Computed values

According to DFT-LDA, tetragonal GeSnSTe (P4/mmm) has a mean atomic volume of 25 Å^3/atom.
At the DFT (PBEsol) level, rhombohedral KLiNb2S6 (R3) ((10-10) in-plane biaxial strain of +3%) shows a mean atomic volume of 26 Å^3/atom.
According to r2SCAN meta-GGA, tetragonal CaPtGa6 (P4/mmm) ((001) in-plane biaxial strain of +0.5%) has a mean atomic volume of 19 Å^3/atom.
At the PET-OMat-S (machine-learned potential) level, monoclinic Pb2Ti4O9F2 (C2/m) ((010) in-plane biaxial strain of -2%) shows a mean atomic volume of 13 Å^3/atom.
At the r2SCAN+rVV10 level, trigonal Mo3VSe3Te5 (P3m1) (under an applied pressure of 1.5 GPa) shows a mean atomic volume of 23 Å^3/atom.
At the DFT (PBEsol) level, Pd2AgCu2In (P-6m2) (at 8 GPa) shows a mean atomic volume of 14 Å^3/atom.
At the HSE06 hybrid DFT level, orthorhombic Co6Pd2Sn3Sb (Pmm2) (remark: doubtful) shows a mean atomic volume of 17 Å^3/atom.
According to HSE06 hybrid DFT, monoclinic Sr4BiSbBr2 (P21/m) has a mean atomic volume of 38 Å^3/atom.
At the PET-OMAD-S (machine-learned potential) level, orthorhombic BaSr3Cd4Bi4S2 (Amm2) (under an applied pressure of 3 GPa) shows a mean atomic volume of 29 Å^3/atom.
At the r2SCAN meta-GGA level, cubic ordered Sn0.375Ge0.625 (P-43m) shows a mean atomic volume of 27 Å^3/atom.
According to HSEsol, cubic lithium superoxide (LiO2) (Fm-3m) has a mean atomic volume of 8 Å^3/atom. Experiment gives it a volume of 8.59 Å³/atom (diffraction).
According to rVV10, triclinic C12H14Cl4N4O2Pt (P-1) (under an applied pressure of 6 GPa) has a mean atomic volume of 9 Å^3/atom. Measurements on C12H14Cl4N4O2Pt (P-1) at ambient pressure find a volume of 11.25 Å³/atom (173 K, diffraction).